First-principles data

## LaRhB [Pbam]
r2SCAN results
V/N: 17.9 A^3/atom

## antimony selenide iodide (SbSeI) [Pnma]
r²SCAN+rVV10 results
V/N: 32.0 A^3/atom
experimental value: volume 31.15 Å³/atom (diffraction)

## ZrRe4B5 [Cmcm]
r2SCAN results
magnetization M: 0.00 μB/atom

## Nb2WO5I6 [C2]
r²SCAN+D4 results
bulk modulus K: 21 GPa

## strontium scandate (SrSc2O4) [P21/m]
r2SCAN results
theoretical density: 4.15 g/cm^3
E_coh per atom: 6.65 eV/atom
experimental value: SrSc2O4 (Pnma): density 4.59 g/cm³

## Ac2O2Se [P63/mmc]
r²SCAN+rVV10 results
theoretical density: 8.16 g/cm^3
energy relative to competing phases: 36 meV atom⁻¹
E_coh per atom: 6.59 eV/atom

## BaIrO4 [P-1]
r2SCAN results
ΔH_f: -1.58 eV/atom

## molybdenum(II) oxide (MoO) [P-1]
r2SCAN results
theoretical density: 7.90 g/cm^3
energy relative to competing phases: 75 meV atom⁻¹
E_coh per atom: 5.74 eV/atom

## Na5MnOF5 [R3m]
r²SCAN+U results
theoretical density: 3.12 g/cm^3
energy relative to competing phases: 41 meV atom⁻¹

## La6Co5GeC5 [Pmmm]
r2SCAN results
maximum on-site magnetic moment: 1.30 μ_B
μ_0M_s: 0.00 T
magnitude of the spin polarisation P at the Fermi energy: 0.00 %
energy gain of the FM state over the most stable alternative spin configuration: -105 meV per magnetic atom

## MnAl2 (13-2) [C2/c]
r2SCAN results
E_surf: 1.23 J m⁻²

## Pb2InGaTe5 [Pna21]
PET-MAD, harmonic, on a structure that the potential relaxed and DFT didn't results
lowest Γ-point optical phonon frequency from a machine-learned potential (negative if imaginary): 15 1/cm
highest Γ-point phonon frequency without LO-TO splitting (machine-learning potential): 217 1/cm
lowest cell-doubling zone-boundary phonon frequency (MLIP, imaginary modes shown as negative): 8 1/cm
frequency of the most unstable phonon mode with a machine-learned interatomic potential (negative, or 0 if all modes are stable): 0 1/cm
maximum phonon frequency (machine-learning potential): 217 1/cm
average phonon frequency from a machine-learning interatomic potential: 94 1/cm